Simulation summary

When SiSn [P3m1] is calculated with r2SCANh, the volume is 27.0 Å³ per atom.
When Zr3In2Ga [P4/mmm] is calculated with PET-OMat-S (machine-learned potential), the volume is 21.1 Å³ per atom.
We ran DFT-PBEsol on SrNiGe2 [Cmcm] (-2.4% isotropic strain within the (010) plane) and found that its volume is 18.8 Å³ per atom.
When PdAu2In [P3m1] (-2.25% [11-20] uniaxial strain) is calculated with DFT-r2SCAN, the volume is 18.2 Å³ per atom.
We ran DFT-r2SCAN on TiNbN2 [P4/mmm] (-1.6% isotropic strain within the (001) plane) and found that its volume is 9.9 Å³ per atom.
We ran SOGGA on MgAgZn2Te4 [Ama2] and found that its volume is 29.4 Å³ per atom.
When KO2Cl (Cmcm) is measured, the volume is 18.07 Å³/atom (293 K, diffraction). When KO2Cl [Cmcm] is calculated with SevenNet-0 (machine-learned potential), the volume is 19.4 Å³ per atom.
We ran MACE-MPA-0 (machine-learned potential) on AgIn6Bi [P4/mmm] (remark: doubtful: it relaxed to a cell whose proportions differ from the given one's by over 8%) and found that its volume is 26.7 Å³ per atom.
When pyrite-type SiN2 (-1.2% [001] uniaxial strain) is calculated with PET-OMat-S (machine-learned potential), the volume is 7.4 Å³ per atom.
When La2CoNiCu2Si4 [P4mm] (+3% biaxial strain in the (110) plane) is calculated with DFT-r2SCAN, the volume is 17.0 Å³ per atom.
When Lu3NbO7 [Pnma] is calculated with DFT-PBEsol, the volume is 12.5 Å³ per atom.
We ran EAM (force field) on Fe3Pt2PdNi6 [Pmm2] (at 10 GPa) and found that its volume is 11.2 Å³ per atom.
When NbP2 [P6/mmm] is calculated with DFT-r2SCAN, the volume is 14.8 Å³ per atom.
We ran DFT-PBEsol on Sr2Mg2SiGe [Pmc2_1] and found that its volume is 24.9 Å³ per atom.
We ran MACE-MPA-0 (machine-learned potential) on MnZnGa4O8 [F-43m] (-1% isotropic strain within the (111) plane) and found that its volume is 10.9 Å³ per atom.
When MgHg2ZnTe4 [P3m1] is calculated with DFT-PBEsol, the volume is 32.6 Å³ per atom.